orthorhombic beryllium silicon nitride, -2.4% strain applied along the [010] axis by PBEsol → energy relative to the unstrained cell 6.836 meV/atom, uniaxial stress, positive in tension -10.96 GPa
MgGeS2 (P4/mmm) by M06-SX → volume 18.7 Å³/atom
diiron silicide (Fe2Si) (P-3m1), +1.6% [0001] uniaxial strain, lateral dimensions fixed by PBEsol+DMFT → computed band gap 0.00 eV
RuIr2Co2 (P-3m1), spin spiral, turn angle 120° by LDA → largest spin moment on one atom 1.012 μB, energy relative to the parallel start 191.8 meV per Co atom
BaCu2O2 (I4_1/amd), (110)-plane biaxial strain: -1.5% by r2SCAN → volume 16.3 Å³/atom; vs experimental value: unstrained BaCu2O2 (I41/amd): volume = 16.48 Å³/atom (diffraction)
Ti4O5 (I4/m), +3% strain applied along the [001] axis by GFN1-xTB (tight binding) → density of states within about 0.2 eV of the Fermi level 2.185 states/eV per atom, energy relative to the unstrained cell 1.907 meV/atom, uniaxial stress, positive in tension 1.451 GPa
lithium monouranate (Li2UO4) (I4/mmm) by sX-LDA → computed smallest direct gap 3.984 eV
ZrCu3S4 (P-43m) by PBEsol → density of states within about 0.2 eV of the Fermi level 1.002 states/eV per atom, shear modulus (Hill average) 17.86 GPa, Young's modulus (Hill average) 46.13 GPa, elastic constant C11 84.79 GPa, elastic constant C12 12.93 GPa, elastic constant C44 10.73 GPa